DFT results

crystal & space group & system & method & remark & result & experiment \\
\hline
AuTa & No. 129 & uniaxially strained by -1.2% along [100] & MN12-L & - & density of electronic states g(E) within roughly 0.2 eV on either side of the Fermi level 0.746 states/eV per atom; mean Fermi speed 5.310 10⁵ m/s & - \\
GaS & R-3m & +0.75% shear strain between [11-20] and [0001] & rVV10 & - & calculated direct gap E$_{g}$,dir 1.018 eV & GaS (3-layer polytype, R-3m): band gap 2.55 eV (film, room-temperature photoluminescence) \\
NbRuRhGa & F-43m & - & DFT (PBEsol) & - & average volume per atom 14.5 Å³ per atom & - \\
ordered In$_{0.2}$Ga$_{0.8}$Sb & No. 82 & - & r2SCAN+rVV10 & - & hole effective mass (harmonic mean over directions) 0.058 m₀ & - \\
SrSnCl6 & Fm-3m & - & r2SCAN meta-GGA & - & E$_{f}$ -1.66 eV per atom & - \\
Ta$_{2}$SiP & No. 99 & - & r2SCAN meta-GGA & doubtful: two programs disagree under PBEsol & c-axis ρ$_{e}$-ph at 300 K 70.25 μΩ-cm & - \\
NbRuNiAl & F-43m & - & DFT (PBEsol) & - & density of electronic states g(E) within roughly 0.2 eV on either side of the Fermi level 0.989 states/eV per atom; mean Fermi speed 2.854 10⁵ m/s; polycrystalline shear modulus in the Voigt-Reuss-Hill approximation 35.60 GPa; Hill-averaged Young's modulus 101.2 GPa; C$_{11}$ 224.1 GPa; C$_{12}$ 213.6 GPa & - \\
Al$_{3}$CuNiPt & No. 156 & uniaxially strained by +2.4% along [1-100] & r2SCAN meta-GGA & - & a-axis length 4.248 Å; cell parameter along the c axis 5.144 Å; mass per unit volume 8.392 g cm⁻³; average nearest-neighbor distance ⟨d$_{NN}$⟩ 2.513 Å; shortest Pt–X distance (X in the first shell) 2.550 Å; longest Pt–neighbour distance in the first coordination sphere 2.614 Å & - \\
3R-copper(I) aluminate & - & - & AFQMC & - & cohesive energy of the solid 5.529 eV per atom & - \\
bismuth orthoniobate (BiNbO$_{4}$) & No. 88 & - & DD-r2SCANH & - & calculated direct gap E$_{g}$,dir 4.805 eV & BiNbO4 (P-1): optical gap 3.36 eV (at an unstated temperature, by diffuse reflectance, on a polycrystal) \\
Li2Ba2ZrS5 & C2/m & - & r2SCAN+D3(BJ) & without LO-TO splitting & highest Γ-point phonon frequency 477 1/cm & - \\
CuAu & No. 221 & - & HSE06 hybrid DFT & - & density of electronic states g(E) within roughly 0.2 eV on either side of the Fermi level 0.240 states/eV per atom; mean Fermi speed 15.03 10⁵ m/s & - \\